Calculated properties

Q: What does r2SCAN give for tetragonal CuPd<sub>2</sub>V [I4/mmm, tetragonal]?
A: The bulk modulus B<sub>0</sub> is 173 GPa.

Q: What does r2SCAN give for dolomite-type MgSnB<sub>2</sub>O<sub>6</sub>?
A: The bulk modulus B<sub>0</sub> is 154 GPa.

Task: estimate the r2SCAN result for MgGa2O4 [P4122].
Answer: bulk modulus B<sub>0</sub> 198 GPa
When MgGa2O4 (spinel, Fd-3m) is measured, the bulk modulus is 192 GPa (derived from measured elastic constants).

Task: estimate the r²SCAN+rVV10 result for AcHg2In [Cmcm].
Answer: bulk modulus B<sub>0</sub> 58 GPa

Q: What does r2SCAN give for tetragonal Ti<sub>4</sub>N<sub>5</sub> [I4/m, tetragonal]?
A: The bulk modulus B<sub>0</sub> is 237 GPa.

Task: estimate the r2SCAN result for cubic Cu<sub>22</sub>Si<sub>7</sub> [Fm-3m, cubic].
Answer: bulk modulus B<sub>0</sub> 144 GPa

Task: estimate the r²SCAN+rVV10 result for orthorhombic Au<sub>2</sub>BaSiS<sub>4</sub> [I222, orthorhombic].
Answer: bulk modulus B<sub>0</sub> 39 GPa

Q: What does r²SCAN+rVV10 give for trigonal AgErTe<sub>2</sub> [P3m1, trigonal]?
A: The bulk modulus B<sub>0</sub> is 51 GPa.

Q: What does r²SCAN+rVV10 give for La3SnN [Pm-3m]?
A: The bulk modulus B<sub>0</sub> is 77 GPa.

Q: What does r²SCAN+D4 give for monoclinic PtNb<sub>2</sub>Te<sub>6</sub> [C2/m, monoclinic]?
A: The bulk modulus B<sub>0</sub> is 39 GPa.

Task: estimate the r²SCAN+U result for Ni11NbO8(BO3)4 [Pm].
Answer: bulk modulus B<sub>0</sub> 171 GPa

Task: estimate the r2SCAN result for tetragonal Al<sub>8</sub>CoY<sub>2</sub> [P4/mmm, tetragonal].
Answer: bulk modulus B<sub>0</sub> 93 GPa

Task: estimate the r2SCAN result for tetragonal Sn<sub>2</sub>CdMgAs<sub>4</sub> [I-4, tetragonal].
Answer: bulk modulus B<sub>0</sub> 54 GPa

Q: What does r²SCAN+rVV10 give for monoclinic Sc<sub>5</sub>GeTe<sub>4</sub> [C2/m, monoclinic]?
A: The bulk modulus B<sub>0</sub> is 69 GPa.

Task: estimate the r2SCAN result for jeppeite (Ti<sub>6</sub>K<sub>2</sub>O<sub>13</sub>).
Answer: bulk modulus B<sub>0</sub> 128 GPa

Q: What does r²SCAN+rVV10 give for tetragonal InZr [P4/mmm, tetragonal]?
A: The bulk modulus B<sub>0</sub> is 104 GPa.

Task: estimate the r2SCAN result for Cu2ScSe3 [C2/m].
Answer: bulk modulus B<sub>0</sub> 47 GPa

Task: estimate the r2SCAN result for cubic TlLa<sub>3</sub> [Pm-3m, cubic].
Answer: bulk modulus B<sub>0</sub> 36 GPa

Q: What does r²SCAN+rVV10 give for rhombohedral Ba<sub>3</sub>As<sub>2</sub>O<sub>8</sub> [R-3m, rhombohedral]?
A: The bulk modulus B<sub>0</sub> is 84 GPa.

Q: What does r2SCAN give for monoclinic Mn<sub>2</sub>NaCl<sub>6</sub> [C2/m, monoclinic]?
A: The bulk modulus B<sub>0</sub> is 25 GPa.

Task: estimate the r²SCAN+U result for rhombohedral Nb<sub>3</sub>TiO<sub>6</sub> [R-3, rhombohedral].
Answer: bulk modulus B<sub>0</sub> 164 GPa

Q: What does r²SCAN+U give for rhombohedral CrMn<sub>2</sub>SbO<sub>6</sub> [R3, rhombohedral]?
A: The bulk modulus B<sub>0</sub> is 165 GPa.

Task: estimate the r²SCAN+rVV10 result for GaAl7P8 [F-43m].
Answer: bulk modulus B<sub>0</sub> 92 GPa

Task: estimate the r2SCAN result for Sc3GaO [Pm-3m].
Answer: bulk modulus B<sub>0</sub> 113 GPa

Task: estimate the r²SCAN+rVV10 result for hexagonal Ca<sub>3</sub>Ba<sub>3</sub>Sb<sub>2</sub>N<sub>2</sub> [P6<sub>3</sub>/mmc, hexagonal].
Answer: bulk modulus B<sub>0</sub> 48 GPa

Q: What does r2SCAN give for α-BiB3O6 [C2]?
A: The bulk modulus B<sub>0</sub> is 52 GPa.
In experiments on it, the bulk modulus is 38 GPa (high-pressure powder XRD).

Task: estimate the r²SCAN+rVV10 result for Cu2BeSiTe4 [I-42m].
Answer: bulk modulus B<sub>0</sub> 62 GPa

Task: estimate the r²SCAN+rVV10 result for monoclinic BiTlP<sub>2</sub>Se<sub>6</sub> [P2<sub>1</sub>/c, monoclinic].
Answer: bulk modulus B<sub>0</sub> 25 GPa

Q: What does r2SCAN give for monoclinic Ru<sub>3</sub>Mg<sub>2</sub>O<sub>8</sub> [C2/m, monoclinic]?
A: The bulk modulus B<sub>0</sub> is 139 GPa.

Q: What does r2SCAN give for monoclinic AsS<sub>2</sub> [C2, monoclinic]?
A: The bulk modulus B<sub>0</sub> is 14 GPa.

Q: What does r²SCAN+rVV10 give for tetragonal Bi<sub>2</sub>Ba<sub>5</sub>O<sub>2</sub> [P4/mmm, tetragonal]?
A: The bulk modulus B<sub>0</sub> is 40 GPa.

Task: estimate the r²SCAN+rVV10 result for monoclinic Y<sub>6</sub>C<sub>2</sub>N [C2/m, monoclinic].
Answer: bulk modulus B<sub>0</sub> 71 GPa